| Crystal | Space group | Case | Functional | Result |
|---|---|---|---|---|
| Lu16Zr15HO55B | Pm | - | r2SCAN | mass density 6.17 g/cm^3; atomisation energy per atom 7.21 eV/atom |
| Ac2MgSiN4 | P21/m | - | r2SCAN+rVV10 | E_f -1.42 eV/atom |
| ZrMgF6 | P312 | - | r2SCAN | cell volume per atom 13.2 Å3/atom |
| GaAl2GeSiAs3 | R3m | - | r2SCAN | modulus of elasticity in tension 120 GPa |
| In4GeS4 | Pa-3 | (210) surface | r2SCAN | γ_surf 0.62 J m-2 |
| Ga2NiW3C | Fd-3m | (111) slab, no spin | r2SCAN | γ_surf 2.19 J m-2 |
| rhombohedral UCaO4 | - | - | HSE06 | cell volume per atom 12.6 Å3/atom |
| Ca2Pd2Ge | Cmce | - | r2SCAN+rVV10 | modulus of rigidity 32 GPa; modulus of elasticity in tension 84 GPa |
| LiHg2GaSe4 | Pna21 | elements: metals | r2SCAN | minimum swap energy ΔE_swap over pairs of unlike atoms 0.12 eV |
| Nd3Ni6Si2 | Im-3m | (510) surface, no spin | r2SCAN | γ_surf 1.48 J m-2 |
| Ir6Ba3CsO19 | R3 | - | r2SCAN | modulus of rigidity 50 GPa; modulus of elasticity in tension 131 GPa |
| BiZrY | I4/mmm | - | r2SCAN+rVV10 | E_f -0.71 eV/atom |
| trirutile VTa2O6 | - | - | PBE0 | largest atomic magnetic moment 2.19 μB; μ0M 0.00 T; FM stabilisation energy against the most favourable competing order -7 meV per magnetic atom |
| CoY2Se | Cmcm | - | r2SCAN | mass density 5.75 g/cm^3; signed distance to the hull of all other phases (positive above) 27 meV atom⁻¹; atomisation energy per atom 4.94 eV/atom; DOS at EF 0.40 per eV per atom |
| Pd2NiTe4 | C2/m | (001) slab, slab: large | RPBE | H adsorption energy (RPBE) 0.47 eV; energy of adsorption of CO (GGA-RPBE) -0.06 eV; energy of adsorption of H minus that of CO using the Hammer–Hansen–Nørskov revised PBE (RPBE) functional 0.54 eV |
| Nb6O | C2/m | (001) slab | PBEsol | E_vac − EF 4.44 eV |
| ordered Zr0.25Ti0.75O2 | P2/c | - | r2SCAN | cell volume per atom 10.5 Å3/atom |
| FeCoSi | Pnma | (013) surface | r2SCAN | E_vac − EF 4.80 eV |
| Au8Sc6SrKGe8 | P31m | - | r2SCAN | E_f -0.71 eV/atom |
| Li2Sc6Sb3Te6 | C2/m | (001) surface | r2SCAN | E_vac − EF 4.03 eV |
| CaBaSiO4 | P212121 | - | r2SCAN+U, at the ground state's structure | predicted Ce³⁺ 5d level position below the host CBM 1.75 eV |
| BeB2O4 | P1 | - | r2SCAN | modulus of rigidity 173 GPa; modulus of elasticity in tension 420 GPa |
| PbPtTh | F-43m | - | r2SCAN+rVV10 | modulus of rigidity 46 GPa; modulus of elasticity in tension 122 GPa |
| OsRuSi4 | Cmce | - | the study of doping limits (r2SCAN, against HSE06's band edges) | p-type doping limit above the VBM -0.56 eV; n-type doping limit (E_CBM − EF) -0.04 eV |
| Ta19O20 | I41/amd | - | r2SCAN | net spin moment 0.00 μB per atom |
| Be17W2 | R-3m | (11-20) slab | r2SCAN+rVV10 | γ_surf 2.84 J m-2 |
| ScBC | P63/mmc | - | r2SCAN | mass density 4.20 g/cm^3; signed distance to the hull of all other phases (positive above) 47 meV atom⁻¹; atomisation energy per atom 6.60 eV/atom; DOS at EF 0.12 per eV per atom |
| LuSiO2N | C2/c | - | an estimate of Ce³⁺'s light (PBEsol ΔSCF and a learned potential's force constants, scaled to measurement) | estimated Eem (Ce³⁺, 5d→4f) 3.34 eV |
| CaPoO3 | R-3 | - | r2SCAN | incompressibility 66 GPa |
| HgBeF4 | Cmcm | - | derived from HSE06, and from the study of self-trapping (r2SCAN, with the carrier's self-interaction removed), with any spin-orbit correction | calculated energy gap, corrected for any spin-orbit coupling, minus the depth of the self-trapped hole (STH) state measured from the VBM 1.99 eV |
| BeSr3O4 | R-3c | - | r2SCAN | shallow-donor binding energy in the hydrogenic effective-mass approximation 63.9 meV; effective donor Bohr radius aD 9.2 Å; static relative permittivity εr screening a point charge 12.5 |
| Tl7ReP8O16F16 | C2/m | - | r2SCAN+rVV10 | modulus of rigidity 10 GPa; modulus of elasticity in tension 26 GPa |